Calculated properties

Crystal  Space group  System  Functional  Remark  Result  experimental value
Ag2 Cd1 Ge1 S3 Te1  Cm  -  r²SCAN  -  volume 24.9 Å3/atom  -
Co1 Ni1 Pt1 Rh1  Pmmm  -  SevenNet-0 (machine-learned potential)  -  formation energy per atom -0.05 eV per atom  -
CoNiV2Sb4  P-3m1  -0.75% biaxial strain in the (0001) plane  PBEsol  -  average DOS within approximately ±0.2 eV of the Fermi level 0.742 states/eV per atom; E_strain 0.876 meV per atom; mean in-plane stress (negative in compression) -1.096 GPa  -
Ti4GaC2S  P-6m2  -  r²SCAN  -  average DOS within approximately ±0.2 eV of the Fermi level 0.275 states/eV per atom  -
C4 O2 Se4  P2_1/c  under biaxial strain of +1.5% in the (010) plane, other dimensions fixed  r²SCAN+D3(BJ)  -  theoretical minimum direct band gap 2.774 eV  -
Au1 Cr1 Zr2  P4/mmm  -  PBEsol  without LO-TO splitting  highest optical phonon frequency at Γ 226 1/cm  -
RuCu3Al3  R3m  -  PET-MAD-S 1.6 (machine-learned potential)  -  volume 13.4 Å3/atom  -
Ir1 P1 Ta1  Pnma  -  PET-MAD-S 1.6 (machine-learned potential)  -  polycrystalline shear modulus in the Voigt-Reuss-Hill approximation 62.05 GPa; E_Hill 172.1 GPa; νH 0.387; polycrystalline longitudinal sound velocity 4.633 km s⁻¹; S-wave velocity of the polycrystalline material 1.992 km s⁻¹; θD from the mean sound velocity 276.0 K  -
Ba3 S1 Se2  P-3m1  -  PBEsol  -  frequency of the lowest Γ-point optical mode (negative values denote imaginary frequencies) 62.27 1/cm; orientationally averaged electronic relative permittivity εr,∞ 5.345; orientationally averaged refractive index in the long-wavelength limit 2.312; extraordinary minus ordinary refractive index -0.003  -
Co4 Fe1 Ru1  Pmmm  in the RuFeIr4 lattice  PBEsol  -  net spin moment 1.65 μB/atom  -
C32H34N2O2Se2  P-1  -  r²SCAN+D3(BJ)  doubtful  electron band mass 2.81 m_0  -
La4Ag2PbGa  R-3m  -  PBEsol  -  volume 27.4 Å3/atom  -
Cu1 Ge1 La3 S7  P6_3  in the La3CuPbS7 lattice  r²SCAN  -  theoretical bandgap energy 1.99 eV  unstrained Cu1 Ge1 La3 S7 (P63): band gap 2.57 eV
Sn3PtS2Se6  P2/m  -  MACE-MPA-0+D3(BJ) (machine-learned potential)  -  formation energy per atom -0.41 eV per atom  -
In2CF2  P-3m1  -  r²SCAN  -  C44 66.88 GPa; νH 0.312; polycrystalline longitudinal sound velocity 5.364 km s⁻¹; S-wave velocity of the polycrystalline material 2.803 km s⁻¹; θD from the mean sound velocity 395.5 K  -
Ag1 Cu3 Sr4  Pmm2  +0.5% [100] uniaxial strain  vdW-DF  -  average DOS within approximately ±0.2 eV of the Fermi level 0.546 states/eV per atom  -